DFT results

With r2SCAN, we obtain for LiHf2ZrN4 [P4/mmm] a volume of 11.2 Å^3/atom.

Calculations on Li3B2C6 [P6/mmm] with r2SCAN yield a line resistivity at 8 nm linewidth and 300 K (square cross-section, r2SCAN) of 39.5 μΩ cm.

Calculations on YB [Cmcm] (spin-orbit: if heavy) with linear response in r²SCAN yield an EPC constant λ of 0.43.

With HSE06, we obtain for hollandite TiO2 a calculated bandgap energy of 4.21 eV. In experiments on TiO2 (phase not stated), the band gap is 3.05 eV (above 800 K).

With r2SCAN, we obtain for pyrochlore Y2Pt2O7 a volume of 12.0 Å^3/atom.

Calculations on KGeSb [P63mc] (temperature: 300, bands: hse06, carriers: electrons, doping: 19) with r²SCAN's bands fitted to HSE06's (with spin-orbit coupling) yield a bandgap of the input band structure (HSE06 with SOC) of 0.71 eV.

Calculations on Ba4Zr3TiO12 [I4mm] with r²SCANh yield a ΔE_f of -3.56 eV per atom.

With TASK, we obtain for Ga2AlN3 [Imm2] a calculated bandgap energy of 3.64 eV. When Ga2AlN3 (alloy, P63mc) is measured, the band gap is 4.09 eV (film, photoluminescence peak).

With r²SCAN+rVV10, we obtain for Sn2TeSe [R3m] a D_calc of 6.26 g cm⁻³, an energy above the convex hull of competing phases of 30 meV atom⁻¹ and an energy of cohesion of 3.39 eV per atom.

With r2SCAN, we obtain for LuScAl6 [Fm-3m] a modulus of rigidity (G) of 77 GPa and a Young's modulus E of 181 GPa.

With r2SCAN, we obtain for SrNd3Te4 [Pm-3m] a ΔE_f of -1.73 eV per atom.

Calculations on Ba2Sc2O5 [P4/mmm] with r2SCAN yield a K_0 of 116 GPa.

Calculations on CuCd2InS4(110) [I-4] with r²SCAN+rVV10 (remark: perhaps lowered by a distortion) yield a surface energy of 0.99 J/m^2.

Calculations on ordered W0.5Mo0.5Se2 [P-6m2] (carriers: holes) with full matrix elements in PBEsol, on HSE06's bands yield a μ_p (full-matrix-element calculation) of 800 cm2/V·s.

With PBEsol, we obtain for GeAs(311) [Fm-3m] a workfunction of 4.59 eV.

With r²SCAN+rVV10, we obtain for cubic GaSb(110) a surface energy of 0.69 J/m^2.